Calculated properties

MgSiN2 (#160); DFT (PBE); calculated band gap: 1.60 eV [experimental value: MgSiN2 (wurtzite-type superstructure, orthorhombic, Pna21): band gap 5.6 eV (powder, X-ray absorption and emission spectroscopy)]
rock-salt CsCl; DFT (PBEsol); volume: 40.9 Å³/atom [experimental value: volume 43.24 Å³/atom (diffraction)]
SnTiBa2O6 (#99), (001)-plane biaxial strain: +2%; DFT (PBE); mean in-plane stress, positive in tension: 5.035 GPa
TiMgSnTe4 (#160); vdW-DF-C09; calculated band gap: 0.00 eV